Mg3S2Se in P-3m1 (+2% biaxial strain in the (11-20) plane) was studied in DFT-LDA, where its volume equals 18.3 Å³/atom.
LiAsZr2O6 in P4/mmm was studied in GGA-PBE (remark: without LO-TO splitting), where its top optical phonon equals 785 cm-1.
YTlS2 in R-3m (on the lattice of TlBiS2) was studied in r2SCAN meta-GGA, where its mean electron mass equals 1.10 m_e.
GeSiO4 in P321 (+2% biaxial strain in the (0001) plane, other dimensions held) was studied in r2SCAN meta-GGA, where its mean electron mass equals 0.58 m_e.
Within WC, VCl2 in C2/m is found to have a largest spin moment on one atom of 2.354 μB.
As measured, Ge2SSe (alloy, Pnma) has a smallest direct gap of 1.38 eV (polarised absorption and photoreflectance). Ge2SSe in Pmn21 was studied in HSE06@PBE, where its calculated smallest direct gap equals 1.632 eV.
ZrCoNaF7 in Cmcm was studied in PBE+U, where its largest spin moment on one atom equals 2.800 μB.
Ti3ZrO8 in C2/m (-1% biaxial strain in the (001) plane) was studied in DFT-LDA, where its volume equals 10.6 Å³/atom.
Within r²SCAN+D3(BJ), HfWSe2Te2 in P-6m2 is found to have a density of 8.652 g/cm³, a mean distance to the nearest neighbour of 2.708 Å, a lattice constant a of 3.541 Å, a lattice constant c of 13.71 Å and a mean distance from the Hf site to its 6 nearest neighbours of 2.828 Å.
Within MACE-MPA-0 (machine-learned potential), HfLi5NAs2 in P4/mmm is found to have a shear modulus (Hill average) of 48.70 GPa, a Young's modulus (Hill average) of 119.8 GPa, an elastic constant C11 of 147.6 GPa, an elastic constant C12 of 25.05 GPa, an elastic constant C13 of 29.65 GPa and an elastic constant C33 of 212.3 GPa.
Within WC, Ge3Si5 in Amm2 is found to have a calculated band gap of 0.27 eV.
Within SevenNet-l3i5 (machine-learned potential), NiPd5Ge3 in Amm2 is found to have a volume of 15.0 Å³/atom.